| crystal | space group | system | theory | result | measured |
|---|---|---|---|---|---|
| Fe6Ga5 | C2/m | - | DFT-r2SCAN | K0 136 GPa | - |
| V5B6 | Cmmm | (010) surface | r²SCAN+rVV10 | surface energy γ 4.26 J m-2 | - |
| Ag2MgSiS4 | I-42m | - | DD-r²SCANH with spin-orbit coupling | difference between the lowest direct and fundamental band gaps (E_dir − Eg) in DD-r2SCANH 0.08 eV | - |
| F7Na3Sn | Cm | - | DFT-HSE06 | calculated bandgap 6.90 eV | - |
| Ag2GeHgTe4 | I-4 | - | DFT-r2SCAN | formation energy -0.13 eV atom⁻¹ | - |
| Ga2Pd2Sr | P4/nmm | (201) slab | DFT-r2SCAN | electron work function 3.41 eV | - |
| Co2CrTi3 | P-3m1 | spin-unpolarized | r²SCAN+rVV10 | mean atomic volume 12.9 Å³/atom | - |
| GeMnTm | Pnma | (101) slab | DFT-r2SCAN | electron work function 3.30 eV | - |
| MoCr7 | R-3m | (01-11) surface | DFT-r2SCAN | electron work function 3.90 eV | - |
| ScTi2O5 | Cc | - | r²SCAN+U | largest atom-resolved magnetic moment 0.62 μ_B; Js 0.13 T; energy gain of the FM state over the most stable alternative spin configuration 1 meV per magnetic atom | - |
| OSc6Sn2 | Fm-3m | - | r²SCAN+rVV10 | calculated density 4.89 g/cm3; E_hull (compound itself excluded from the hull) 42 meV per atom; cohesion energy 5.05 eV atom⁻¹; electronic DOS g(EF) 0.52 per eV per atom | - |
| NaYMo2O8 | I-4 | - | DFT-r2SCAN | mean atomic volume 12.6 Å³/atom | - |
| CuPdS2 | C2/m | (100) surface | DFT-r2SCAN | surface energy γ 0.35 J m-2 | - |
| cubic lithium bismuthide | Fm-3m | - | r²SCAN+rVV10 | calculated minimum direct band gap 1.61 eV | - |
| BaCu2SnS4 | P3121 | - | DD-r²SCANH with spin-orbit coupling | calculated bandgap 1.62 eV | band gap 1.96 eV (powder) |
| N4OTi8 | P-4m2 | - | DFT-r2SCAN | calculated bandgap 0.00 eV | - |